Calculated properties

crystal; symmetry; case; method; remark; result; measured
TaCr; Pm-3m; -; r²SCAN; -; bulk modulus 235 GPa; -
CrB-type NbB; -; under +1.5% shear between [001] and [010]; PBEsol; -; lowest optical phonon at the zone centre (negative if imaginary) 227.5 cm⁻¹; -
Zn2C3; C2/m; -; r2SCAN+SOC; doubtful: it includes the strain energy of another functional's geometry; formation energy 0.51 eV per atom; -
FeCo2Mg4; I4/mmm; -; PBEsol+SOC; -; net magnetic moment 0.48 μB per atom; -
WSiC2; Pmc21; -; PBEsol; -; formation energy 0.32 eV per atom; -
Ba2RuRhPb2; P-4m2; -; PBEsol; -; "density of states within about 0.2 eV of the Fermi level 0.762 states/eV per atom; shear modulus (Hill average) 18.58 GPa; Young's modulus (Hill average) 48.01 GPa; elastic constant C11 88.97 GPa; elastic constant C12 39.04 GPa; elastic constant C13 20.15 GPa"; -
CuHfAs2; R-3m; -; BEEF-vdW; -; "density of states within about 0.2 eV of the Fermi level 0.593 states/eV per atom; mean Fermi velocity 4.921 10⁵ m/s"; -
CoNiP; P4/nmm; -; r²SCAN; -; "density 7.514 g/cm³; mean distance to the nearest neighbour 2.152 Å; lattice constant a 3.449 Å; lattice constant c 5.521 Å; mean distance from the Ni site to its first shell of neighbours 2.132 Å"; -
CdBr2; Fm-3m; -; RPA@r2SCAN; -; formation energy -0.82 eV per atom; CdBr2 (R-3m): formation enthalpy -314.4 kJ/mol, or -1.086 eV/atom (293 K)
CuPt-ordered In2SbAs; R3m; -; HSE06; -; calculated band gap 0.00 eV; InAs0.50Sb0.50 (alloy, zinc blende, F-43m): band gap 0.11 eV (film, 5 K, magneto-infrared transmission)
Sc3SiO; P4/mbm; -; PBEsol; -; volume 15.6 Å³ per atom; -
Mg5SeTe4; I-4m2; -; r2SCAN+D3(BJ); -; "lowest optical phonon at the zone centre (negative if imaginary) 40.90 cm⁻¹; mean electronic relative permittivity 4.867; long-wavelength refractive index (mean over directions) 2.206; birefringence (extraordinary less ordinary index) 0.004"; -